Computed values

compound  space group  case  functional  result  experimental value
Zr4GeC3  P6_3/mmc  (10-12) surface  r²SCAN  E_surf 2.2 J/m^2  -
CaSc2Te4  P2/m  -  Boltzmann equation in r2SCAN+rVV10  Wigner coherence term as a fraction of the total lattice thermal conductivity at 300 K (r2SCAN, Boltzmann transport) 3.06 %; lattice thermal conductivity anisotropy ratio κ_max/κ_min at 300 K (BTE, r2SCAN) 2.09; lattice thermal conductivity along the least conductive direction at 300 K (BTE, r2SCAN) 2.77 W/m·K; average relative linewidth ⟨Γ/ω⟩ at 300 K from the r2SCAN phonon Boltzmann equation 1.61 %; direction-averaged lattice thermal conductivity κ_L at 300 K from dispersion-corrected r2SCAN 4.46 W/m·K  -
titanium germanide Ti2Ge  P6_3/mmc  -  r2SCAN+rVV10  net magnetic moment μ 0.0 μ_B/atom  -
strontium bismuth oxide Sr7Bi3O2  I4/mmm  -  r2SCAN+rVV10  net magnetic moment μ 0.0 μ_B/atom  -
tetragonal Cu2S  -  -  r²SCAN  bulk modulus B_0 103 GPa  -
β-NaFeO2-type SnMgN2  -  -  r2SCAN+rVV10  bulk modulus B_0 135 GPa  -
intermetallic Ti2ReRh  Fm-3m  -  r²SCAN  ρ 10.82 g/cm^3; energy relative to the most stable decomposition products 27 meV atom⁻¹; E_coh 6.31 eV per atom; total density of states (TDOS) at E_F 0.26 per eV per atom  -
chalcopyrite MgGeSb2  -  -  strained cells' levels (r2SCAN, without spin-orbit coupling)  DP constant for holes 1.9 eV  -
hafnium zirconium silicide Hf2ZrSi2  Cmmm  -  r²SCAN  formation energy -0.9 eV per atom  -
intermetallic ZrTaPt6  P6_3/mmc  -  r²SCAN  RMS Fermi velocity v_F,rms 3.14 10⁵ m/s; ω_p (E ∥ a) 2.77 eV; plasma frequency ω_p along b 2.77 eV; ħω_p,c 2.01 eV  -
intermetallic Sc4FeAl3  Im-3m  (100) surface  r²SCAN  E_surf 1.6 J/m^2  -
Mg3Au2Zn  P-3m1  -  r2SCAN, for the best-conducting or the mean polarisation  energy of the lowest-lying plasmon mode for the most conducting or the mean polarization 9.12 eV  -
yavapaiite-type BaHfP2O8  -  -  HSE06  formation energy -3.0 eV per atom  -
scheelite WSrO4  -  temperature: 300  HSE06  HSE06 BTE lattice thermal conductivity κ_L in the best-conducting direction at 300 K 2.60 W/m·K; average lattice thermal conductivity without isotope scattering at 300 K from the Boltzmann transport equation using HSE06 2.58 W/m·K; relative contribution of four-phonon processes to the scattering of heat-carrying modes at 300 K, from the Boltzmann transport equation with HSE06 7.3 %; phonon mean-free-path at a normalised accumulated thermal conductivity of 0.5 at 300 K (Peierls–Boltzmann equation, HSE06) 14.8 nm; lattice thermal conductivity κ_a at 300 K (Boltzmann transport, HSE06 hybrid functional) 2.60 W/m·K; HSE06 phonon thermal conductivity in the b direction at 300 K from Boltzmann transport theory 2.60 W/m·K  thermal conductivity = 3.133 W/(m K) (in the basal plane, 303.15 K, laser flash diffusivity with DSC specific heat)
intermetallic Fe3Ni2  R-3m  -  r²SCAN  formation energy 0.0 eV per atom  -
nickel tin arsenide Ni4SnAs3  Imm2  -  r2SCAN+rVV10  formation energy -0.3 eV per atom  -
thallium tin iodide TlSnI3  Cmcm  -  HSE06  computed bandgap energy 2.1 eV  -
intermetallic VW2Mo2  C2/m  (31-1) surface  r²SCAN  E_vac − E_F 3.7 eV  -
Mg5Te4S  I-4m2  gap: G0W0, wavelength: 589, thickness: 500  r2SCAN with independent particles and G0W0's gap, at long wavelengths  zero-frequency IPA refractive index n(0) 2.12; IPA birefringence Δn(0) in the static limit 0.019  -
Sr2Y2O5  Pbam  -  r²SCAN  net magnetic moment μ 0.0 μ_B/atom  -
manganese cobalt silicide Mn3Co4Si  R-3m  (0001) surface  r²SCAN  E_surf 2.6 J/m^2  -
MgHg2Te3  Cc  temperature: 300, mass of: Mg, mass: 200.6  Boltzmann equation in r2SCAN, with Mg's mass set to 200.6  orientation-averaged phonon thermal conductivity at 300 K from the Boltzmann transport equation using r²SCAN and a modified mass for one element 0.74 W/m·K; lattice thermal conductivity along the most conductive direction at 300 K (BTE, r2SCAN, atomic mass of one element changed) 0.80 W/m·K; minimum over directions of the lattice thermal conductivity κ_l at 300 K from r2SCAN Boltzmann transport with mass substitution on one element 0.66 W/m·K; κ_L,max/κ_L,min at 300 K (r²SCAN, BTE, mass of one element modified) 1.20; mean phonon thermal conductivity of the isotopically pure crystal at 300 K from the Boltzmann transport equation in r2SCAN, with the mass of one element altered 0.74 W/m·K; mean relative phonon linewidth at 300 K (BTE, r2SCAN, one element's mass changed) 5.12 %  -
intermetallic SrPdCu  Pnma  -  r²SCAN  ρ 6.74 g/cm^3; energy relative to the most stable decomposition products 66 meV atom⁻¹; E_coh 3.60 eV per atom; total density of states (TDOS) at E_F 0.35 per eV per atom  -
wurtzite CdO  -  temperature: 300  r²SCAN  c-axis lattice thermal conductivity at 300 K from the Boltzmann transport equation with r2SCAN 17.50 W/m·K  -